Within rVV10, hexagonal MoN$_{2}$ (molybdenum dinitride) (P-6m2, hexagonal) (-2% (0001) biaxial strain) is found to have an average volume per atom of 9.5 Å3/atom.

Within GFN1-xTB (tight binding), cubic RhIr$_{7}$ (Fm-3m, cubic) is found to have an average volume per atom of 15.1 Å3/atom.

rhombohedral SnZn$_{3}$CdO$_{6}$ (R3m, rhombohedral) was studied in r²SCAN+D3(BJ), where its average volume per atom equals 12.4 Å3/atom.

Within PET-OMat-S (machine-learned potential), tetragonal Al$_{2}$GaAs$_{2}$Sb (I-4m2, tetragonal) (ε_[100] = +2.25%, uniaxial) is found to have an average volume per atom of 26.1 Å3/atom.

monoclinic Se (elemental selenium) (C2/m, monoclinic) was studied in r²SCAN+D3(BJ), where its average volume per atom equals 29.0 Å3/atom. In experiments on Se (P21/c), the volume is 30.13 Å³/atom (diffraction).

Within r²SCAN+rVV10, orthorhombic PdV$_{5}$ (Cmmm, orthorhombic) is found to have an average volume per atom of 13.4 Å3/atom.

orthorhombic AlAu (Pnma, orthorhombic) was studied in DFT (PBEsol), where its average volume per atom equals 17.0 Å3/atom.

Within r²SCAN+SOC, orthorhombic WSi$_{2}$ (tungsten silicide) (Fmmm, orthorhombic) is found to have an average volume per atom of 13.4 Å3/atom. Measurements on WSi2 (I4/mmm) find a volume of 13.48 Å³/atom (diffraction).

Within r²SCAN+SOC, monoclinic VW$_{3}$N$_{4}$ (Pm, monoclinic) is found to have an average volume per atom of 11.5 Å3/atom.

orthorhombic C$_{2}$GeSi$_{7}$ (Imm2, orthorhombic) was studied in DFT (PBEsol), where its average volume per atom equals 16.0 Å3/atom.

LiCd2GaTe4 (I-42m) was studied in r²SCAN+D3(BJ), where its average volume per atom equals 31.9 Å3/atom.

Within DFT (PBEsol), tetragonal lanthanum orthoniobate (ε_[001] = +3%, uniaxial) is found to have an average volume per atom of 14.0 Å3/atom. When unstrained LaNbO4 (C2/c) is measured, the volume is 13.85 Å³/atom (diffraction).